{"formula": "Ni2Ge", "sg": "Pnma", "case": "biaxially strained by -1% in the (100) plane", "xc": "GGA-PBE", "volume [Å³ per atom]": 12.0}
{"formula": "PbO", "sg": "Pmn21", "xc": "DFT-LDA", "remark": "doubtful", "volume [Å³ per atom]": 17.8, "lab value": "PbO (P4/nmm): volume 19.84 Å³/atom (diffraction)"}
{"formula": "Mg2Cd2Se3Te", "sg": "Cm", "case": "biaxially strained by +1.2% in the (001) plane", "xc": "PET-OMat-S (machine-learned potential)", "volume [Å³ per atom]": 30.3}
{"formula": "HgZnSe2", "sg": "R3m", "xc": "r²SCAN", "volume [Å³ per atom]": 26.0}